Q: What does r2SCAN give for ScTiCu2 (#123) (-2.4% biaxial strain in the (001) plane)?
A: The net magnetic moment μ is 0.2 Bohr magnetons per atom.

Q: What does HSE06@PBE give for M'-lutetium tantalate (at 5 GPa)?
A: The computed bandgap is 6.0 eV.

Task: estimate the PET-OMat-S (machine-learned potential) result for ordered Mg0.25Zn0.75O (#9) (-3% biaxial strain in the (001) plane).
Answer: mean atomic volume 12 Å³ per atom

Q: What does LDA give for Ag6GeCrS8 (Pm) (-2% biaxial strain in the (010) plane)?
A: The computed bandgap is 0.2 eV.

Q: What does optB86b-vdW give for TiMoGe2Si2 (#5)?
A: The DOS within ~0.2 eV of E_F is 0.459 states/eV per atom.

Q: What does GFN1-xTB (tight binding) give for ordered In0.75Al0.25N (#8) (-1.5% biaxial strain in the (001) plane)?
A: The mean atomic volume is 16 Å³ per atom.

Task: estimate the PW91 result for B2 MgAg (Pm-3m).
Answer: product of resistivity and electron mean free path, averaged over directions 9.264 10⁻¹⁶ Ω m², Poisson's ratio (Hill) 0.300, longitudinal wave velocity of the polycrystalline aggregate 4.251 km/s, v_t (polycrystal) 2.270 km/s and Debye temperature from elastic constants 286.2 K

Task: estimate the r2SCAN result for TiTaAl6 (Cmmm).
Answer: DOS within ~0.2 eV of E_F 0.273 states/eV per atom

Q: What does PBE give for ordered Ba0.75Ca0.25Br2 (#221)?
A: The C44 is 2.90 GPa, the Poisson's ratio (Hill) is 0.383, the longitudinal wave velocity of the polycrystalline aggregate is 2.914 km/s, the v_t (polycrystal) is 1.270 km/s and the Debye temperature from elastic constants is 128.2 K.

Q: What does PBE0@PBE give for Ga3AlN4 (P3m1) (-1.6% uniaxial strain along [0001])?
A: The computed minimum direct band gap is 4.417 eV.
In experiments on Ga3AlN4 (alloy, P63mc), the band gap is 3.95 eV (film, 106 nm, 300 K, spectroscopic ellipsometry).

Q: What does PW91 give for cubic perovskite lithium tantalate?
A: The mean atomic volume is 12 Å³ per atom.
When LiTaO3 (R3c) is measured, the volume is 10.56 Å³/atom (diffraction).

Task: estimate the MACE-MPA-0 (machine-learned potential) result for ZrMoN2 (#166).
Answer: mean atomic volume 11 Å³ per atom

Task: estimate the SevenNet-l3i5 (machine-learned potential) result for Pt2NiAg2Cu7 (Pmm2) (-1% biaxial strain in the (001) plane).
Answer: strain energy 1.337 meV/atom and average of the two in-plane principal stresses (tension taken as positive) -1.620 GPa

Q: What does HSE06 give for cuprite (copper(I) oxide)?
A: The computed minimum direct band gap is 1.956 eV.
Experimentally, Cu2O (Pn-3m) has a band gap of 2.17 eV (cuprite).

Q: What does PBE give for CdLaScO4 (#107)?
A: The directionally averaged hole effective mass (harmonic mean) is 1.148 m_0.

Q: What does PBE give for InGaPAs (#160) (+1.5% uniaxial strain along [11-20])?
A: The mean atomic volume is 25 Å³ per atom.

Task: estimate the LDA result for chromium sulfide bromide (CrSBr) (#59) (spins alternating (110) planes) (remark: doubtful: it includes the strain energy of another functional's geometry).
Answer: energy referenced to the state obtained from a ferromagnetic (FM) initial guess 32.79 meV per Cr atom

Q: What does PBE give for layered lithium nickel oxide (#166) (+0.75% biaxial strain in the (0001) plane)?
A: The computed bandgap is 0.0 eV.
In experiments on unstrained LiNiO2 (R-3m), the band gap is 0.4 eV (powder).

Q: What does r2SCAN+D3(BJ) give for AlF3 (Pm-3m) (+1% biaxial strain in the (001) plane)?
A: The strain energy is 2.385 meV/atom and the average of the two in-plane principal stresses (tension taken as positive) is 3.204 GPa.

Q: What does r2SCAN0 give for titanium dioxide-II?
A: The computed bandgap is 5.3 eV.
Measurements on TiO2 (Pbcn) find a band gap of 3.18 eV (powder, nanostructure, valence-loss EELS and UV-VIS diffuse reflectance).

Task: estimate the WC result for ordered CoSi0.25Ge0.75 (#6) (remark: doubtful: it includes the strain energy of another functional's geometry).
Answer: heat of formation -0.3 eV/atom

Q: What does PET-OMat-S (machine-learned potential) give for CrMoN3F3 (#8) (remark: without LO-TO splitting)?
A: The highest-frequency Γ mode without LO–TO splitting is 903 cm⁻¹.

Q: What does LAK give for SrAl2Ge2 (#164)?
A: The mean atomic volume is 24 Å³ per atom.

Q: What does r2SCAN give for HfWN2 (#123)?
A: The mean atomic volume is 11 Å³ per atom.